DFT results

| formula | symmetry | case | measured | functional | remark | result |
|---|---|---|---|---|---|---|
| CaLu2AlO | P4/mmm, no. 123 | on the lattice of CaY2AlO | - | LDA | - | electronic DOS in a window of about ±0.2 eV centered on the Fermi energy 0.448 states/eV per atom |
| MgNiO2 | I41/amd, no. 141 | - | - | HSEsol | not the ground state | maximum site-projected spin moment 1.733 μB |
| SbNbO4 | Cmc21 | -0.8% biaxial strain in the (001) plane | unstrained SbNbO4 (Pna21): volume 13.47 Å³/atom (diffraction) | HSE06 | - | cell volume per atom 13.9 Å3/atom |
| HfSnS2Se2 | Cm, no. 8 | - | - | GAM | doubtful: it includes the strain energy of another functional's geometry | enthalpy of formation -0.54 eV atom⁻¹ |
| Mg6AuZn | I4/mmm | - | - | PET-OMat-S (machine-learned potential) | - | cell volume per atom 20.4 Å3/atom |
| NaAgGa2S4 | I-42m, no. 121 | - | - | HSE06 | - | theoretical E_gap 2.42 eV |
| strontium carbide | C2/m, no. 12 | - | - | GW (G0W0@r²SCAN) | - | theoretical smallest direct gap 4.750 eV |
| HfGe | P63/mmc, no. 194 | started as NiAs type | - | r²SCAN-L | - | enthalpy of formation -0.53 eV atom⁻¹ |